Simulation summary

r2SCAN+D3(BJ) gives a free-standing 2D crystal of tin disulfide (SnS<sub>2</sub>) a formation energy of -0.53 eV atom⁻¹.

MACE-MPA-0 (machine-learned potential) predicts that InBAl2Sb2P2 (space group Pmm2) has a formation energy of -0.02 eV atom⁻¹.

PET-MAD-S 1.6 (machine-learned potential) predicts that tungsten tetraboride (WB<sub>4</sub>) (space group Immm) has a V/N of 8.5 Å^3/atom. As measured, WB4 (P63/mmc) has a volume of 7.42 Å³/atom (diffraction).

PBE predicts that Al<sub>2</sub>Ni<sub>2</sub>RuCuTi<sub>2</sub> (space group P4mm) (2 + 2 superlattice) has a V/N of 13.6 Å^3/atom.

PBEsol gives a sheet of VS2 (two layers, turned 180°, S over a hollow) a calculated energy band gap of 0.00 eV.

PBE gives ordered LiBr<sub>0.5</sub>Cl<sub>0.5</sub> (space group R-3m) (1 + 1 superlattice) a V/N of 19.0 Å^3/atom.

LDA gives Ni<sub>4</sub>GaGeAl<sub>2</sub> (space group P4/mmm) (2 + 2 superlattice) an electronic density of states near the Fermi level (within about 0.4 eV) of 0.390 states/eV per atom.

PBE+D3(BJ) gives WSeS (space group P-3m1) (2 + 2 superlattice) a D<sub>calc</sub> of 8.769 g/cm³, a nearest-neighbor distance averaged over all atoms of 2.452 angstrom, a length of lattice vector a of 3.215 angstrom, a cell parameter along the c axis of 12.47 angstrom, an average distance between Se and its 3 nearest neighbours of 2.529 angstrom and an average distance between S and its 3 nearest neighbours of 2.413 angstrom.

PET-MAD-S 1.6 (machine-learned potential) gives Al2NP (space group P3m1) a formation energy of -0.82 eV atom⁻¹.

PBE predicts that BaSrTi2O6 (space group Fm-3m) (1 + 1 superlattice) has a D<sub>calc</sub> of 5.468 g/cm³, a nearest-neighbor distance averaged over all atoms of 2.157 angstrom, a length of lattice vector a of 7.970 angstrom, an average distance between Ba and its 12 nearest neighbours of 2.818 angstrom and an average distance between Sr and its 12 nearest neighbours of 2.818 angstrom.

PBE predicts that Cd3ZnS2TeSe (space group Pm) (2 + 2 superlattice) has an average distance between Se and its 4 nearest neighbours of 2.621 angstrom and an average distance between Te and its 4 nearest neighbours of 2.748 angstrom.

PBE gives a free-standing 2D crystal of PtSSe (two layers, turned 180°, Se over Se) a calculated energy band gap of 0.68 eV.

PBE predicts that alpha-zirconium has a V/N of 23.4 Å^3/atom. In experiments on it, the volume is 23.28 Å³/atom (diffraction).

PBE+D3(BJ) gives a sheet of InGaSe2 (two layers, turned 180°, Se over Se) a length of lattice vector a of 3.888 angstrom, a nearest-neighbor distance averaged over all atoms of 2.571 angstrom, a thickness between the outermost atoms of 13.98 angstrom and a center-to-center interlayer distance of 8.852 angstrom.

r2SCAN gives D0a Ni<sub>3</sub>Mo an electronic density of states near the Fermi level (within about 0.4 eV) of 0.782 states/eV per atom.

r2SCAN predicts that a sheet of Tl2O (two layers, parallel, Tl over Tl) has a bilayer E<sub>bind</sub> per unit area of 0.059 J/m².

PBE+D3(BJ) predicts that silicon diselenide (SiSe<sub>2</sub>) (space group Ibam) has an ε<sub>∞</sub> (isotropic average) of 5.617 and a n<sub>∞</sub> (orientational average) of 2.370.

HSE06 predicts that ordered Hf<sub>0.5</sub>Ti<sub>0.5</sub>O<sub>2</sub> (space group P2<sub>1</sub>2<sub>1</sub>2) has a calculated energy band gap of 4.37 eV. Experiment gives Hf0.5Ti0.5O2 (orthorhombic, Pbcn) an optical gap of 3.42 eV (film, annealed, indirect allowed transition, XPS Hf:Ti 0.38:0.62, optical absorption).

PBE+D3(BJ) gives a sheet of HfSTe (two layers, parallel, Te over S) a length of lattice vector a of 3.747 angstrom, a nearest-neighbor distance averaged over all atoms of 2.649 angstrom, a thickness between the outermost atoms of 10.10 angstrom and a center-to-center interlayer distance of 6.875 angstrom.

PET-MAD-S 1.6 (machine-learned potential) gives ordered ZnTe<sub>0.5</sub>Se<sub>0.5</sub> (space group P3m1) an elastic stiffness c44 of 21.86 GPa, a highest Γ-point phonon frequency of the simulation cell of 206.8 cm-1, a ν<sub>H</sub> of 0.288, a longitudinal sound velocity v<sub>l</sub> (polycrystalline) of 3.995 km s⁻¹, a S-wave velocity of the polycrystalline material of 2.180 km s⁻¹ and a Debye temperature (elastic) of 245.5 K.

PBE+D4 gives ordered Cd<sub>0.25</sub>Mg<sub>0.75</sub>Se<sub>0.5</sub>S<sub>0.5</sub> (space group Cm) (1 + 1 superlattice) a formation energy of -1.19 eV atom⁻¹.

LDA gives BiNa<sub>2</sub>SbS<sub>3</sub>Te (space group Cm) (3 + 3 superlattice) a harmonic mean of the directional hole effective masses of 0.833 m_0.

PET-OMat-S+D3(BJ) (machine-learned potential) predicts that MgSn2I3Br3 (space group P31m) (1 + 1 superlattice) has a Debye temperature (elastic) of 144.3 K.

r2SCAN+D3(BJ) predicts that Janus SnSSe (space group P3m1) has an elastic stiffness c44 of 9.11 GPa and a ν<sub>H</sub> of 0.241.